Compound, Symmetry, System, Functional, Remark, Result, measured
Sc4Si, Cmcm, -, r²SCAN, the magnetic order is undecided, net magnetic moment μ 0.36 μB/atom, -
Cu3K3P2, R-3m, -, optB86b-vdW, -, volume per atom 22.7 Å³ per atom, volume 23.53 Å³/atom (diffraction)
Pd2RbF6, Fd-3m, -, r²SCAN, -, net magnetic moment μ 0.33 μB/atom, -
AlFeLiH6, P312, -, r²SCAN, -, modulus of rigidity (G) 19 GPa; Young's modulus (Y) 48 GPa, -
MoCu4O5, P42nm, -, r²SCAN, -, net magnetic moment μ 0.00 μB/atom, -
ZrTi3C2, P-3m1, (0001) surface, r²SCAN, -, surface energy 1.47 J m⁻², -
Sn2Al3F17, Cm, -, r²SCAN, -, density 3.66 g/cm³; formation energy with respect to competing phases 47 meV per atom; cohesive energy E_c 4.72 eV per atom, -
ScNiAg3Bi3, Amm2, -, r2SCAN+rVV10, -, formation energy from the elements -0.22 eV per atom, -